Calculated properties

formula  symmetry  system  functional  remark  result  experiment
MgH2  Pa-3  -  DFT-PBE  -  total energy with respect to the rutile-type structure 31.03 meV/atom  -
lead oxide PbO  Cmc21, No. 36  at the lattice parameters of SnO  HSE06@PBE  -  calculated band gap 2.44 eV  unstrained PbO (phase not stated): band gap 2.8 eV
PbGa2H2  P-3m1  -  PET-OMat-S (machine-learned potential)  -  V/N 16.3 Å³ per atom  -
SnGeO4  -  sheet, +1.6% uniaxial strain along a shortest lattice vector  PET-MAD-S 1.6 (machine-learned potential)  -  E(ε) − E(0) 2.808 meV/atom; uniaxial stress (tension positive) 2.078 N/m  -
MnCu5  P2/m  +2.25% uniaxial strain along [001], other dimensions held  DFT-PBE  -  net spin moment 0.61 Bohr magnetons per atom  -
GaAlAs2  P3m1  -  PET-OMAD-S (machine-learned potential)  -  V/N 22.8 Å³ per atom  -
MgIn2GeO6  P-6m2, No. 187  -  MACE-MPA-0 (machine-learned potential)  -  bulk modulus K 139 GPa  -
CdZnHf2O6  R3  -  MACE-MPA-0 (machine-learned potential)  -  C44 19.57 GPa; ν_VRH 0.386; longitudinal sound velocity v_l (polycrystalline) 4.771 km s⁻¹; polycrystalline transverse sound velocity 2.060 km s⁻¹; Debye temperature (elastic) 297.3 K  -
magnesium vanadium nitride Mg3VN3  Cmcm, No. 63  -  DFT-PBEsol  -  CBM effective mass 0.18 m₀  -
niobium oxide Nb2O5  Pmmn, No. 59  (010) biaxial strain, ε = +2.25%  DFT-r2SCAN  -  V/N 14.4 Å³ per atom  unstrained Nb2O5 (C2/c): volume 11.91 Å³/atom (diffraction)
Ga2AlPAs2  Imm2, No. 44  -  PET-OMat-S+D3(BJ) (machine-learned potential)  without LO-TO splitting  highest-frequency Γ mode without LO–TO splitting 425 1/cm  -
VTiCN  R3m, No. 160  -1% [1-100] uniaxial strain  DFT-PBEsol  -  average transverse strain 0.245 %  -
zirconium iodide ZrI4  P-43m, No. 215  (001) biaxial strain, ε = +2%  CHGNet 0.3.0+D3(BJ) (machine-learned potential)  -  E(ε) − E(0) 1.273 meV/atom; average in-plane normal stress (+ tensile, − compressive) 0.202 GPa  -
ZrZn3  Pm-3m  -  SevenNet-0 (machine-learned potential)  -  formation energy per atom -0.26 eV atom⁻¹  -
Re2S2SeTe  -  isolated sheet  DFT-PBE  -  mean distance to the closest neighbouring atom 2.467 angstrom; vertical distance between the top and bottom atoms 3.811 angstrom; unit-cell parameter a 3.137 angstrom; b 5.835 angstrom; mean bond length between the Re site and its 6 nearest neighbours 2.544 angstrom  -
lutetium bismuth aluminum oxide LuBiAl2O6  R3, No. 146  -  SCAN  -  CBM effective mass 0.45 m₀  -
barium strontium lead oxide BaSrPb2O6  Pmma, No. 51  Pmma site ordering, fraction of unlike pairs = 67%  mBJ  -  CBM effective mass 0.40 m₀  -
Cu4SiCO6  C2, No. 5  -  PET-OMat-S (machine-learned potential)  -  V/N 14.6 Å³ per atom  -
KLaSn2O6  P4/mmm  +1% biaxial strain in the (110) plane  DFT (LDA)  -  unit-cell parameter a 4.013 angstrom; lattice parameter c 8.186 angstrom; volumetric mass density 6.443 g/cm^3; mean distance to the closest neighbouring atom 2.172 angstrom; smallest first-neighbour distance of potassium 2.812 angstrom; longest K–neighbour distance in the first coordination sphere 3.071 angstrom  -
scandium lutetium aluminum oxide Sc2LuAlO6  R3, No. 146  -  DFT-PBE  -  orientationally averaged effective hole mass (harmonic average) 1.927 m₀  -
ZrTiSi4  Pmmn  +1% biaxial strain in the (010) plane  DFT-PBE  -  electronic DOS in a window of about ±0.4 eV centered on the Fermi energy 0.280 states/eV per atom; E(ε) − E(0) 2.343 meV/atom; average in-plane normal stress (+ tensile, − compressive) 2.329 GPa  -
titanium vanadium germanide Ti10V3Ge  P63/mmc, No. 194  -  DFT-PBE  -  unit-cell parameter a 7.944 angstrom; lattice parameter c 8.542 angstrom  -
PbSb2O6  P-31m, No. 162  -  DFT-PBEsol  without LO-TO splitting  highest-frequency Γ mode without LO–TO splitting 640 1/cm  -
HfRuN2  P3m1  -  RPBE  -  V/N 12.0 Å³ per atom  -